{"formula": "Hg4SSeTe2", "sg": "#5", "xc": "Stillinger-Weber (force field)", "atomic volume [A^3/atom]": 30}
{"formula": "NbSn2SSe5", "sg": "#156", "case": "under 6 GPa pressure", "xc": "rev-vdW-DF2", "atomic volume [A^3/atom]": 21}
{"formula": "ordered Mg0.5Zn0.5Pd", "sg": "#225", "xc": "DFT (r2SCAN)", "atomic volume [A^3/atom]": 15}
{"formula": "W2Co3Al intermetallic", "sg": "#123", "xc": "DFT-PBEsol", "atomic volume [A^3/atom]": 12}
{"formula": "strontium mercury phosphide (SrHg2P2)", "sg": "#164", "xc": "DFT-PBEsol", "atomic volume [A^3/atom]": 23}
{"formula": "RuCo2NiIrAl5", "sg": "Amm2", "xc": "r²SCAN+rVV10", "atomic volume [A^3/atom]": 12}
{"formula": "Ag2CaSiS4", "sg": "#31", "case": "+3% (001) biaxial strain", "xc": "DFT (r2SCAN)", "atomic volume [A^3/atom]": 24}
{"formula": "Mg2Zn2S3Se", "sg": "R-3m", "xc": "DFT-PBEsol", "atomic volume [A^3/atom]": 17}
{"formula": "POCl3", "sg": "#31", "case": "under 3 GPa pressure", "xc": "MACE-MPA-0+D3(BJ) (machine-learned potential)", "atomic volume [A^3/atom]": 23}
{"formula": "HfZr4C4As", "sg": "I4/mmm", "xc": "DFT-PBEsol", "atomic volume [A^3/atom]": 14}
{"formula": "nickel telluride (Ni3Te4)", "sg": "#166", "xc": "HISS", "atomic volume [A^3/atom]": 20}
{"formula": "La8Sb3As2S3", "sg": "#12", "case": "[001] axis strained uniaxially by -0.5%", "xc": "DFT-PBEsol", "atomic volume [A^3/atom]": 29}
{"formula": "W2AlInS8", "sg": "Cm", "xc": "PET-OMAD-S (machine-learned potential)", "atomic volume [A^3/atom]": 19}
{"formula": "barium gold silicide (BaAu3Si)", "sg": "#129", "xc": "DFT (r2SCAN)", "atomic volume [A^3/atom]": 23}
{"formula": "carbonyl sulfide", "sg": "#160", "case": "under 2 GPa pressure", "xc": "HSE06+D3", "atomic volume [A^3/atom]": 18}
{"formula": "Co3Sn2S2", "sg": "R-3m", "case": "-1.5% biaxial strain in the (10-10) plane", "xc": "DFT-PBEsol", "atomic volume [A^3/atom]": 15, "observed": "unstrained Co3Sn2S2 (R-3m): volume = 15.54 Å³/atom (diffraction)"}
{"formula": "Al5NAs2Sb2", "sg": "Cm", "case": "at 2 GPa", "xc": "DFT (r2SCAN)", "atomic volume [A^3/atom]": 22}
{"formula": "GaAl2B2P4N", "sg": "Imm2", "xc": "DFT (r2SCAN)", "atomic volume [A^3/atom]": 15}
{"formula": "yttrium gallium oxide (Y3GaO6)", "sg": "#36", "xc": "hybrid DFT (HSE06)", "atomic volume [A^3/atom]": 13}
{"formula": "Ti2Si2MoC5", "sg": "#156", "xc": "DFT (r2SCAN)", "atomic volume [A^3/atom]": 12}
{"formula": "Ni3CuAl2 intermetallic", "sg": "#156", "xc": "DFT-PBEsol", "atomic volume [A^3/atom]": 12}
{"formula": "CsGeO6I", "sg": "P312", "xc": "DFT (LDA)", "atomic volume [A^3/atom]": 16}
{"formula": "ruthenium germanide (Ru3Ge4)", "sg": "#12", "xc": "MACE-MPA-0 (machine-learned potential)", "atomic volume [A^3/atom]": 17}
{"formula": "indium gallium aluminum nitride (InGa3Al4N8)", "sg": "#156", "case": "[0001] axis strained uniaxially by +1.5%", "xc": "PET-MAD-S 1.6 (machine-learned potential)", "atomic volume [A^3/atom]": 11}